Computed values

Formula  Symmetry  System  Method  Remark  Theoretical min. direct gap [eV]  experimental value
NaN3  C2/m  -  HSEsol  -  5.762  -
ordered Mg0.5Cd0.5Se  #160  -  HSE06@PBE  -  2.192  -
zinc blende AlAs  -  +3% uniaxial strain along [110], other dimensions held  GLLB-SC  -  2.909  unstrained AlAs (cubic, F-43m): smallest direct gap = 2.95 eV
galena (PbS)  Fm-3m  -  GW (G0W0@PBE)  -  0.609  smallest direct gap = 0.41 eV (rocksalt, 300 K, direct)
anti-La2O3-type Mg3Sb2  -  -  LDA  doubtful: the gap is so narrow that the bands may be crossed or inverted  0.981  -
antifluorite K2Se  -  at 1 GPa  HSE06  -  3.311  -
K2Te  Fm-3m  -  PBE+D3(BJ)  -  2.384  -
LiI  #225  -  PBE0  -  6.141  band gap = 6.1 eV (NaCl structure)
zinc-blende GaAs  F-43m  at 6 GPa  HSE06  -  2.057  GaAs (zincblende, F-43m) at ambient pressure: band gap = 1.42 eV (300 K, spectroscopic ellipsometry)
InGaAlP3  #156  +2.4% uniaxial strain along [0001], other dimensions held  HSE06@PBE  -  1.817  -
beta-AgI  -  -  PBE  -  1.366  band gap = 2.8 eV (wurtzite, 300 K)
rock-salt LiCl  Fm-3m  +1.5% biaxial strain in the (110) plane  PBEsol  -  6.177  unstrained LiCl (Fm-3m): band gap = 9.4 eV